Rb3RhH4 (space group I4/mmm) by r²SCAN → computed least direct gap 1.49 eV
AgGaSnSe4 (space group I-4) by HSEsol → computed least direct gap 1.82 eV, density 5.50 g/cm³, energy above competing phases 5 meV/atom [measured: AgGaSnSe4 (tetragonal): density = 5.419 g/cm³ (calculated from X-ray cell)]
cesium manganese chloride (space group R3̄m, rhombohedral) by r2SCAN+rVV10 → computed least direct gap 3.43 eV
silver bismuth tetraiodide (space group P2/m, monoclinic) by HSE06 → computed least direct gap 2.11 eV, density 5.38 g/cm³, energy above competing phases 35 meV/atom [measured: AgBiI4 (alloy, Fd-3m): smallest direct gap = 1.8 eV (film, UV-vis absorption)]
KMg₄Bi₃ (space group Cmcm, orthorhombic) by r2SCAN+rVV10 → computed least direct gap 0.69 eV
CsYMgF6 (space group F-43m) by HSE06 → computed least direct gap 9.40 eV, density 3.91 g/cm³
H₃PO₂ (space group P2₁, monoclinic) by r2SCAN+D4 → computed least direct gap 6.27 eV
Li4ICl3 (space group I-42m) by r2SCANh → computed least direct gap 6.07 eV, density 2.34 g/cm³, energy above competing phases 24 meV/atom
K₂PtAs₂ (space group Cmcm, orthorhombic), spin polarisation off by GGA-PBE → computed least direct gap 0.15 eV
BaYAgSe₃ (space group Cmcm, orthorhombic) by HSE06 → computed least direct gap 2.39 eV
LiBaBr3 (space group Pnma) by HSEsol → computed least direct gap 5.92 eV, density 4.52 g/cm³, energy above competing phases 5 meV/atom
Ca2CdAs2 (space group Cmc21) by HSE06 → computed least direct gap 1.55 eV, density 4.43 g/cm³, energy above competing phases -55 meV/atom [measured: band gap = 1.0 eV (UV/vis absorption)]
magnesium selenide (space group P4₂/mnm, tetragonal) by r²SCAN → computed least direct gap 3.29 eV [measured: MgSe (zinc blende, F-43m): band gap = 4.05 eV (300 K)]
PaNSe (space group P4/nmm, tetragonal) by r²SCAN → computed least direct gap 0.11 eV
KLi₆AsSe₂ (space group R3̄m, rhombohedral) by HSE06 → computed least direct gap 2.64 eV
PbTeO3 (space group P41) by HSE06 → computed least direct gap 4.14 eV